DFT results

crystal, space group, case, method, remark, result, experiment
VBiO₅, C2/c, +1.5% biaxial strain in the (001) plane, PET-OMat-S+D3(BJ) (machine-learned potential), -, "E_strained − E_unstrained 1.606 meV atom⁻¹; average in-plane normal stress (+ tensile, − compressive) 1.026 GPa", -
MgAgCu₂, I4/mmm, -, SG4, -, cell volume per atom 14.3 Å3/atom, -
Ba4LiZn, P4/mmm, -, PET-OMat-S (machine-learned potential), -, E_form -0.04 eV atom⁻¹, -
Ga3BP3Sb, P3m1, -, DFT (PBEsol), -, calculated energy band gap 0.00 eV, -
Cs₆OTeS, P3m1, -, r2SCAN meta-GGA, -, electron band mass 0.41 mₑ, -
In₄GaP₃As₂, R3m, -1.5% uniaxial strain along [11-20], N12, -, cell volume per atom 24.9 Å3/atom, -
ordered HgSe₀.₅Te₀.₅, Pmc2₁, -, DFT (PBEsol), "metallic, and in good metals electrons carry most of the heat; the lattice part leaves out scattering by electrons, so may be too high", frequency of the lowest Γ-point optical mode (negative values denote imaginary frequencies) 15.63 1/cm; average lattice thermal conductivity at 300 K 0.714 W/(m K); orientation-averaged phonon thermal conductivity at 300 K for isotopically pure material 0.715 W/(m K), -
Mo₃SnS₇Te, P3m1, "+1% uniaxial strain along [1-100], other dimensions held", r²SCAN+rVV10, -, density of states within about 0.4 eV of the Fermi energy 0.087 states/eV per atom, -
NbNi₈, I4/mmm, -, HISS, doubtful: the cell isn't fully relaxed, density of states within about 0.2 eV of the Fermi energy 0.330 states/eV per atom; spin polarisation near the Fermi level 2.53 %; max. atomic spin moment ms 0.824 μ_B, -
rutile VO₂, -, -, HSE06 hybrid DFT, -, max. atomic spin moment ms 0.893 μ_B, -
ordered Cd₀.₈Zn₀.₂Te, Imm2, -, HSE06 hybrid DFT, -, calculated energy band gap 1.61 eV, "Cd0.8Zn0.2Te (alloy, F-43m): band gap 1.57 eV (300 K, optical transmission cut-on)"
ordered Ga₀.₄Al₀.₆As, I4̄m2, -, r²SCAN+D3(BJ)+SOC, -, "calculated direct gap Eg,dir 1.654 eV", -